Computed values

Cu2AgPS4 (Pmn2_1, orthorhombic), (001) plane strained biaxially by -1.6% by r2SCAN → a-axis length 7.511 Å, lattice parameter b 6.168 Å, c-axis lattice parameter 6.251 Å, density 4.521 g/cc, average nearest-neighbor distance ⟨d_NN⟩ 2.173 Å, shortest P nearest-neighbour distance 2.069 Å; vs expt.: Cu2AgPS4 (Pmn21): a = 7.632, b = 6.292, c = 6.176 Å (single crystal, 293 K, single-crystal X-ray diffraction, on the paper's own axes)
NbCu2 (I4/mmm) by PBEsol → Debye temperature from elastic constants 364.3 K
In2AlNSb2 (P3m1) by PET-OMat-S (machine-learned potential) → compression modulus 47 GPa
KAsF4 (C2), +0.75% biaxial strain in the (001) plane by r2SCAN+D3(BJ)-ATM → theoretical band gap 5.25 eV
Fe2AlGaGe2 (P4mm) by LDA → electronic density of states near the Fermi level (within about 0.4 eV) 0.609 states/eV per atom
cinnabar-type CdTe, -0.5% [1-100] uniaxial strain by HSE06 → min. optical phonon freq. at Γ (imag. as negative) 22.38 cm^-1
SnHfS4 (C2/m, monoclinic) by rev-vdW-DF2 → E_f -1.07 eV per atom
GaInO3 II by PBEsol → min. optical phonon freq. at Γ (imag. as negative) 82.83 cm^-1, average electronic part of the relative permittivity 4.605, direction-averaged n(0) 2.146, extraordinary minus ordinary refractive index 0.010
MnSr2SeO6 (I4/m, tetragonal) by r2SCAN (remark: not the ground state) → E_f -2.10 eV per atom
IrSr2H5 (I4mm, tetragonal) by LDA (remark: without LO-TO splitting) → highest phonon wavenumber at q = 0 (without LO–TO splitting) 1973 cm^-1
Al2Ga3N4P (R3m, rhombohedral) by TPSS (remark: doubtful: it includes the strain energy of another functional's geometry) → E_f -0.67 eV per atom
Pb2CdSe3 (C2/m) by HSE06 → theoretical band gap 0.79 eV